Computed values

## RuIr in P-6m2, (0001) surface
RPBE results
E_ads(N) from RPBE: -0.62 eV

## Ti₂GeO₆ in P4₂/mnm
DFT (r2SCAN) results
volumetric mass density: 4.85 g/cm3
energy relative to the most stable decomposition products: 34 meV per atom
cohesive energy: 6.16 eV/atom

## GaSiSe in R-3m, neutral missing Se atom
r²SCAN+D4 results
total magnetic moment difference (cell with one vacancy minus perfect cell): 0.00 μ_B

## yttrium bismuth oxide (Y₃BiO₆) in R-3, (0001) surface plane
DFT (r2SCAN) results
VBM depth below vacuum: 4.02 eV

## Bi₈Y₇Sr₁₆SiO₄₈ in P-1
r²SCANh results
average volume per atom: 14.5 Å³ per atom

## SnIn₅Sb₃Te in P1
hybrid DFT (HSE06) results
calculated Eg: 0.31 eV

## Pr-Pd-Zn compound PrPd₃Zn₂ in P6/mmm, (21-32) surface plane
DFT (r2SCAN) results
E_surf: 1.37 J/m^2

## sodium thallium selenide (NaTl₃Se₄) in P2/c
r²SCAN+rVV10 results
B0: 40 GPa

## Sc-Co-Ni compound Sc₄CoNi₂ in I4/mmm
DFT (r2SCAN) results
volumetric mass density: 4.96 g/cm3
energy relative to the most stable decomposition products: 28 meV per atom
cohesive energy: 4.65 eV/atom
electronic DOS g(EF): 0.61 per eV per atom

## Ni₂SiO₄ (nickel(II) orthosilicate) in Pnma
hybrid DFT (HSE06) results
largest local moment: 1.73 μ_B
μ_0M_s: 0.00 T
energy advantage of parallel spin alignment over the best alternative arrangement: -3 meV per magnetic atom
experiment: ordered moment = 2.08 μB (for Ni, 2 K, neutron powder diffraction)

## neodymium osmium oxide (Nd₆OsO₁₂) in R-3
DFT (r2SCAN) results
wavenumber of the lowest optical phonon at the Γ point: 86 cm⁻¹

## Hf-Ni-Cu compound Hf₂Ni₄Cu₃ in C2/m
DFT (r2SCAN) results
net magnetic moment μ: 0.00 μB per atom

## calcium zinc titanium oxide (CaZnTi₂O₆) in R3, neutral missing O atom
DFT (r2SCAN) results
total magnetic moment difference (cell with one vacancy minus perfect cell): 0.00 μ_B

## pyrochlore calcium pyroniobate
DFT (r2SCAN) results
net magnetic moment μ: 0.00 μB per atom

## yttrium molybdenum carbide (YMoC₂) in Pnma, (101) surface plane
RPBE results
E_ads of CO (RPBE): -1.13 eV

## SiBr₂Cl₂ (silicon dibromide dichloride) in C2/c
r²SCAN+rVV10 results
net magnetic moment μ: 0.00 μB per atom

## Y-Tl-Pb compound Y₂TlPb₃ in Amm2
DFT (r2SCAN) results
shear modulus: 28 GPa
E-modulus: 72 GPa

## LiGeTe₂ in P-1, (011) surface plane
r²SCAN+rVV10 results
E_surf: 0.26 J/m^2

## post-spinel Ru₂NaO₄, (001) surface plane
DFT (r2SCAN) results
work function φ: 4.22 eV

## magnesium molybdenum oxide (Mg₃MoO₆) in R3
r²SCAN+rVV10 results
B0: 155 GPa

## titanium zinc germanide (Ti₂ZnGe₃) in Amm2
DFT (r2SCAN) results
enthalpy of formation: -0.40 eV/atom

## Fe-Rh-Al compound FeRh₆Al₃ in P2₁/m, (100) surface plane
DFT (r2SCAN) results
work function φ: 4.38 eV

## terbium copper germanide (Tb₃Cu₂Ge₄) in C2/m, (111) surface plane
DFT (r2SCAN) results
E_surf: 1.27 J/m^2

## V-W-Mo compound V₂WMo in Fm-3m
r²SCAN, at 300 K with vibrations results
r2SCAN volume at 300 K including vibrational effects: 14.44 Å³ per atom